Calculated properties

SnGe5 [P3m1], neutral Ge vacancy (site 5 of 5), 24-atom cell / r2SCAN / density of states within about 0.4 eV of the Fermi level: 0.206 states/eV per atom
In4GaP5 [Imm2] / PBEsol / formation energy: -0.2 eV/atom
Al$_{5}$P$_{3}$As$_{2}$ [R3m, no. 160] / PBE / volume: 22 Å³/atom
SnGe [P3m1, no. 156], antimony-on-tin substitution (Sb$_{\mathrm{Sn}}$) (next to 4 Sn), 1 in every 12 substituted / PBEsol / lattice constant a: 4.333 Å / lattice constant c: 10.67 Å / mean distance from the doped site to its 4 nearest neighbours: 2.822 Å / change in volume per atom: 0.783 %
NbWMo [Fmm2, no. 42] / PBE / lattice constant a: 3.206 Å / lattice constant b: 4.555 Å / lattice constant c: 13.61 Å / density: 12.45 g/cm³ / mean distance to the nearest neighbour: 2.740 Å / shortest distance between two atoms: 2.718 Å
BaTe$_{2}$S [P-42$_{1}$m, no. 113] / PBEsol / elastic constant C44: 20.39 GPa / highest zone-centre vibration of the computed cell: 290.2 cm⁻¹ / Poisson's ratio (Hill average): 0.295
In2Si2O7 [C2/m], (110) surface, 10.5 Å film / SevenNet-l3i5+D3(BJ) (machine-learned potential) / surface energy: 1.0 J/m2
In$_{2}$GaSe$_{4}$ [P3m1, no. 156], two-dimensional crystal, 2 monolayers / PBE+D3(BJ) / mean distance to the nearest neighbour: 2.584 Å / height between the outermost atoms: 23.59 Å / mean spacing of the layers: 13.28 Å
TaNbN2 [Pmm2], (010) surface, 13.2 Å film / r2SCAN / mean distance to the nearest neighbour: 2.176 Å / distance between the film's outermost nuclei: 11.66 Å / shortest distance between two atoms: 2.047 Å
Nb, (311) surface plane, slab thickness = 4.0 Å / PW91 (remark: doubtful: it includes the strain energy of another functional's geometry) / surface energy: 2.3 J/m2; vs measured: Nb (Im-3m): mean surface energy = 2.1 J/m² (high temperature, near melting point)
CsCl-type TlI [Pm-3m, no. 221], (110) surface plane, slab thickness = 5.9 Å / HSE06@PBE / calculated band gap: 2.6 eV; vs measured: bulk TlI (Cmcm): band gap = 2.8 eV
Pb$_{3}$Sn$_{2}$SeTe$_{4}$ [I4mm, no. 107], (100) surface plane, slab thickness = 8.9 Å / PBE / calculated smallest direct gap: 0.502 eV
YScN$_{2}$ [P4/mmm, no. 123], (110) surface plane, slab thickness = 7.1 Å / HSE03 / electron affinity: 2.6 eV
RuAs$_{4}$ [P2$_{1}$/c, no. 14], (010) surface plane, slab thickness = 5.1 Å / r2SCAN / mean distance to the nearest neighbour: 2.415 Å / distance between the film's outermost nuclei: 5.060 Å / shortest distance between two atoms: 2.402 Å
NaH [Fm-3m, no. 225], (110) surface plane, slab thickness = 8.5 Å / PBE0@PBE / ionization energy: 5.1 eV
fluorite-type Al2Cu [Fm-3m], Zn substituting for Al, 1 in 16 / LDA (remark: doubtful: it includes the strain energy of another functional's geometry) / substitution energy: 0.5 eV
BiSbSe$_{3}$ [R3m, no. 160], two-dimensional crystal, 3 monolayers / r2SCAN+D3(BJ) (remark: doubtful) / electron affinity: 4.9 eV
ZrSiSe [P4/nmm, no. 129] / PBEsol / volume: 18 Å³/atom; vs measured: volume = 18.30 Å³/atom (diffraction)
CuFeSe2 [P3m1] / PBE / volume: 22 Å³/atom; vs measured: CuFeSe2 (P-42c): volume = 21.12 Å³/atom (diffraction)
Se [Pm-3m, no. 221], substitutional iodine (I$_{\mathrm{Se}}$), 1 in every 64 substituted / r2SCAN / lattice constant a: 2.828 Å / mean distance from the doped site to its 6 nearest neighbours: 3.044 Å / change in volume per atom: 1.466 %
Al$_{4}$CoRu$_{3}$ [Im-3m, no. 229] / r2SCAN / volume: 13 Å³/atom
CsBiRe2O8 [P-3m1] / r2SCAN / density of states within about 0.4 eV of the Fermi level: 0.478 states/eV per atom
antifluorite Na$_{2}$S [Fm-3m, no. 225], (110) surface plane, slab thickness = 7.0 Å / PBE / electron affinity: 2.5 eV
FePtNi$_{2}$ [Pmmm, no. 47] / LDA / net magnetic moment: 1.1 μB/atom